Simulation summary

| Formula | Space group | Theory | Remark | Result | expt. |
|---|---|---|---|---|---|
| BaSrPF | P4/nmm | PET-MAD-S 1.6 (machine-learned potential) | - | stiffness matrix element C44 3.48 GPa; isotropic Poisson ratio (VRH) 0.393 | - |
| Ga7As6Sb | R3m | PET-OMAD-S+D3(BJ) (machine-learned potential) | - | stiffness matrix element C44 31.84 GPa; isotropic Poisson ratio (VRH) 0.271; hardness (Vickers, empirical estimate) 5.457 GPa; polycrystalline P-wave velocity 4.563 km s⁻¹; speed of sound (shear waves, polycrystal) 2.557 km s⁻¹; elastic Debye temperature θ_D 299.1 K | - |
| ordered Mg0.5Zn0.5Sc | Fm-3m | PBEsol | - | stiffness matrix element C44 63.02 GPa; direction-averaged Drude plasma frequency 2.973 eV; direction-averaged ρλ 15.16 10⁻¹⁶ Ω m²; isotropic Poisson ratio (VRH) 0.251; polycrystalline P-wave velocity 5.561 km s⁻¹; speed of sound (shear waves, polycrystal) 3.208 km s⁻¹ | - |
| L21 TaNi2Ga | - | PBEsol | - | stiffness matrix element C44 93.28 GPa; isotropic Poisson ratio (VRH) 0.401 | - |
| TiSiC2 | P-4m2 | PET-OMat-S (machine-learned potential) | - | stiffness matrix element C44 28.74 GPa; isotropic Poisson ratio (VRH) 0.370; polycrystalline P-wave velocity 8.272 km s⁻¹; speed of sound (shear waves, polycrystal) 3.752 km s⁻¹; elastic Debye temperature θ_D 550.6 K | - |
| ordered W0.625Mo0.375 | P-4m2 | PBEsol | - | stiffness matrix element C44 93.29 GPa; isotropic Poisson ratio (VRH) 0.312; polycrystalline P-wave velocity 5.471 km s⁻¹; speed of sound (shear waves, polycrystal) 2.862 km s⁻¹; elastic Debye temperature θ_D 379.8 K | - |
| ordered Ge0.5Si0.5MoSb | P-4m2 | PET-OMat-S (machine-learned potential) | - | stiffness matrix element C44 94.96 GPa; isotropic Poisson ratio (VRH) 0.311 | - |
| Nb5WC3 | P3m1 | MACE-MPA-0 (machine-learned potential) | - | stiffness matrix element C44 64.30 GPa; isotropic Poisson ratio (VRH) 0.343; polycrystalline P-wave velocity 6.193 km s⁻¹; speed of sound (shear waves, polycrystal) 3.029 km s⁻¹; elastic Debye temperature θ_D 422.5 K | - |
| Cu2CdTiS4 | I-42m | PET-MAD-S 1.6 (machine-learned potential) | - | stiffness matrix element C44 24.04 GPa; isotropic Poisson ratio (VRH) 0.391; polycrystalline P-wave velocity 4.897 km s⁻¹; speed of sound (shear waves, polycrystal) 2.070 km s⁻¹; elastic Debye temperature θ_D 256.6 K | - |
| Mo3SSe5 | P3m1 | r²SCAN+rVV10 | - | stiffness matrix element C44 11.58 GPa; isotropic Poisson ratio (VRH) 0.229 | - |
| MgAg2SnSe4 | I-42m | PET-OMAD-S (machine-learned potential) | - | stiffness matrix element C44 21.22 GPa; isotropic Poisson ratio (VRH) 0.369; polycrystalline P-wave velocity 3.622 km s⁻¹; speed of sound (shear waves, polycrystal) 1.652 km s⁻¹; elastic Debye temperature θ_D 185.5 K | - |
| ZrIrGe | P-6m2 | MACE-MPA-0 (machine-learned potential) | - | stiffness matrix element C44 58.64 GPa; isotropic Poisson ratio (VRH) 0.328; polycrystalline P-wave velocity 4.699 km s⁻¹; speed of sound (shear waves, polycrystal) 2.376 km s⁻¹; elastic Debye temperature θ_D 308.2 K | ZrIrGe (Pnma): Debye temperature 374 K (polycrystal, calorimetric, T^3 term of low-temperature specific heat) |
| HfTi2SiC4 | P3m1 | SevenNet-0 (machine-learned potential) | doubtful: it relaxed to a cell whose proportions differ from the given one's by over 8% | stiffness matrix element C44 67.53 GPa; isotropic Poisson ratio (VRH) 0.387; polycrystalline P-wave velocity 6.314 km s⁻¹; speed of sound (shear waves, polycrystal) 2.709 km s⁻¹; elastic Debye temperature θ_D 389.8 K | - |
| Au6Ag | P4/mmm | EAM (force field) | - | stiffness matrix element C44 42.74 GPa; isotropic Poisson ratio (VRH) 0.408; polycrystalline P-wave velocity 3.333 km s⁻¹; speed of sound (shear waves, polycrystal) 1.314 km s⁻¹; elastic Debye temperature θ_D 169.0 K | - |
| ZrAgZn2 | Fm-3m | PBEsol | - | stiffness matrix element C44 62.35 GPa; isotropic Poisson ratio (VRH) 0.331; polycrystalline P-wave velocity 4.627 km s⁻¹; speed of sound (shear waves, polycrystal) 2.327 km s⁻¹; elastic Debye temperature θ_D 306.9 K | - |
| SnMoO4 | I41md | MACE-MPA-0 (machine-learned potential) | not the ground state | stiffness matrix element C44 73.56 GPa; isotropic Poisson ratio (VRH) 0.336; polycrystalline P-wave velocity 7.022 km s⁻¹; speed of sound (shear waves, polycrystal) 3.491 km s⁻¹; elastic Debye temperature θ_D 502.8 K | - |
| MgYAu2Hg2 | P-3m1 | PET-OMAD-S (machine-learned potential) | - | stiffness matrix element C44 16.84 GPa; isotropic Poisson ratio (VRH) 0.382; polycrystalline P-wave velocity 3.058 km s⁻¹; speed of sound (shear waves, polycrystal) 1.339 km s⁻¹; elastic Debye temperature θ_D 164.1 K | - |
| ordered Ge0.5Si0.5HfSb | P-4m2 | PET-OMat-S (machine-learned potential) | - | stiffness matrix element C44 69.74 GPa; isotropic Poisson ratio (VRH) 0.246; polycrystalline P-wave velocity 4.414 km s⁻¹; speed of sound (shear waves, polycrystal) 2.562 km s⁻¹; elastic Debye temperature θ_D 309.4 K | - |
| CaSc2Au3 | P4/mmm | PET-MAD-S 1.6 (machine-learned potential) | - | stiffness matrix element C44 33.90 GPa; isotropic Poisson ratio (VRH) 0.308; polycrystalline P-wave velocity 3.603 km s⁻¹; speed of sound (shear waves, polycrystal) 1.898 km s⁻¹; elastic Debye temperature θ_D 229.6 K | - |
| CaAcGaO4 | I4mm | MACE-MPA-0 (machine-learned potential) | - | stiffness matrix element C44 70.46 GPa; isotropic Poisson ratio (VRH) 0.297; polycrystalline P-wave velocity 5.546 km s⁻¹; speed of sound (shear waves, polycrystal) 2.982 km s⁻¹; elastic Debye temperature θ_D 414.0 K | - |
| ZnIn2SnO6 | R3 | MACE-MPA-0 (machine-learned potential) | - | stiffness matrix element C44 44.93 GPa; isotropic Poisson ratio (VRH) 0.330; polycrystalline P-wave velocity 5.587 km s⁻¹; speed of sound (shear waves, polycrystal) 2.812 km s⁻¹; elastic Debye temperature θ_D 404.5 K | - |
| LaAlCO | P63mc | PET-MAD-S 1.6 (machine-learned potential) | - | stiffness matrix element C44 92.33 GPa; isotropic Poisson ratio (VRH) 0.285; polycrystalline P-wave velocity 6.496 km s⁻¹; speed of sound (shear waves, polycrystal) 3.564 km s⁻¹; elastic Debye temperature θ_D 476.2 K | - |
| TaNbInC | P-6m2 | PET-MAD-S 1.6 (machine-learned potential) | - | stiffness matrix element C44 79.04 GPa; isotropic Poisson ratio (VRH) 0.269; polycrystalline P-wave velocity 4.582 km s⁻¹; speed of sound (shear waves, polycrystal) 2.578 km s⁻¹; elastic Debye temperature θ_D 340.9 K | - |
| SrLaSbS | R3m | SevenNet-0 (machine-learned potential) | - | stiffness matrix element C44 25.59 GPa; isotropic Poisson ratio (VRH) 0.317; polycrystalline P-wave velocity 3.854 km s⁻¹; speed of sound (shear waves, polycrystal) 1.994 km s⁻¹; elastic Debye temperature θ_D 209.6 K | - |
| RhNiCuIn | F-43m | PBEsol | - | stiffness matrix element C44 93.07 GPa; isotropic Poisson ratio (VRH) 0.370 | - |
| ordered Hf0.5Ti0.5Ag | P4mm | MACE-MPA-0 (machine-learned potential) | - | stiffness matrix element C44 83.60 GPa; isotropic Poisson ratio (VRH) 0.327; polycrystalline P-wave velocity 4.404 km s⁻¹; speed of sound (shear waves, polycrystal) 2.231 km s⁻¹; elastic Debye temperature θ_D 282.3 K | - |
| MgZrIrGa | F-43m | SG4 | - | stiffness matrix element C44 102.4 GPa; isotropic Poisson ratio (VRH) 0.339 | - |
| V3Ag4 | P6/mmm | PET-MAD-S 1.6 (machine-learned potential) | - | stiffness matrix element C44 6.58 GPa; isotropic Poisson ratio (VRH) 0.406; polycrystalline P-wave velocity 4.035 km s⁻¹; speed of sound (shear waves, polycrystal) 1.609 km s⁻¹; elastic Debye temperature θ_D 215.7 K | - |
| KBa2TlI6 | R3 | PET-MAD-S 1.6 (machine-learned potential) | - | stiffness matrix element C44 3.85 GPa; isotropic Poisson ratio (VRH) 0.403; polycrystalline P-wave velocity 1.963 km s⁻¹; speed of sound (shear waves, polycrystal) 0.792 km s⁻¹; elastic Debye temperature θ_D 71.41 K | - |
| AlN | - | r2SCAN | - | stiffness matrix element C44 124.4 GPa; isotropic Poisson ratio (VRH) 0.239; polycrystalline P-wave velocity 10.92 km s⁻¹; speed of sound (shear waves, polycrystal) 6.392 km s⁻¹; elastic Debye temperature θ_D 967.3 K | C44 125 GPa, Poisson's ratio 0.25 (ceramic, hot-pressed), longitudinal speed of sound 10127 m/s (wurtzite), transverse speed of sound 6.396 km/s (single crystal, average of measured single-crystal elastic constants), Debye temperature 1150 K (wurtzite) |
| TaZr2Mo5 | I4/mmm | PET-OMAD-S (machine-learned potential) | - | stiffness matrix element C44 35.17 GPa; isotropic Poisson ratio (VRH) 0.381; polycrystalline P-wave velocity 4.781 km s⁻¹; speed of sound (shear waves, polycrystal) 2.100 km s⁻¹; elastic Debye temperature θ_D 275.5 K | - |
| ordered In0.5Ga0.5As0.25Sb0.75 | P-4m2 | PET-OMAD-S (machine-learned potential) | - | stiffness matrix element C44 31.71 GPa; isotropic Poisson ratio (VRH) 0.286; hardness (Vickers, empirical estimate) 3.591 GPa; polycrystalline P-wave velocity 3.761 km s⁻¹; speed of sound (shear waves, polycrystal) 2.058 km s⁻¹; elastic Debye temperature θ_D 220.1 K | - |